{"formula": "PdCuSn₂", "sg": "P3̄m1", "xc": "PBEsol", "mean density of states in a window of roughly ±0.2 eV centred on EF [states/eV per atom]": 0.333, "avg. Fermi velocity vF [10⁵ m/s]": 10.23}
{"formula": "La2In", "sg": "P63/mmc", "case": "+2% biaxial strain in the (0001) plane", "xc": "r²SCAN", "mean density of states in a window of roughly ±0.2 eV centred on EF [states/eV per atom]": 1.402, "energy relative to the unstrained structure [meV atom⁻¹]": 7.414, "mean biaxial stress (tension positive) [GPa]": 1.751}
{"formula": "NiAs-type NiBi", "sg": "P63/mmc", "xc": "LDA", "mean density of states in a window of roughly ±0.2 eV centred on EF [states/eV per atom]": 0.590, "avg. Fermi velocity vF [10⁵ m/s]": 6.276}
{"formula": "CaCdSn₂", "sg": "P4/mmm", "xc": "LAK", "mean density of states in a window of roughly ±0.2 eV centred on EF [states/eV per atom]": 0.425}
{"formula": "Ti₄Al₂CN", "sg": "P3̄m1", "case": "at the lattice parameters of Zr₄Al₂CN", "xc": "PBEsol", "mean density of states in a window of roughly ±0.2 eV centred on EF [states/eV per atom]": 0.479}
{"formula": "cubic perovskite LaCoO₃", "xc": "LDA", "remark": "doubtful: the result may owe much to the strain of another method's geometry", "mean density of states in a window of roughly ±0.2 eV centred on EF [states/eV per atom]": 0.880, "spin polarization P close to the Fermi level [%]": -80.65, "maximum site-projected spin moment [μB]": 1.306}
{"formula": "TiMoSTe₃", "sg": "P3m1", "case": "at the lattice parameters of WMoSTe₃", "xc": "LDA", "mean density of states in a window of roughly ±0.2 eV centred on EF [states/eV per atom]": 0.565}
{"formula": "NdAlGe", "sg": "I4₁md", "xc": "PBE", "mean density of states in a window of roughly ±0.2 eV centred on EF [states/eV per atom]": 1.373, "spin polarization P close to the Fermi level [%]": 76.50, "maximum site-projected spin moment [μB]": 3.096, "experiment": "ordered moment = 3.03 μB (tetragonal LaPtSi type, for Nd, 1.5 K, single crystal neutron diffraction)"}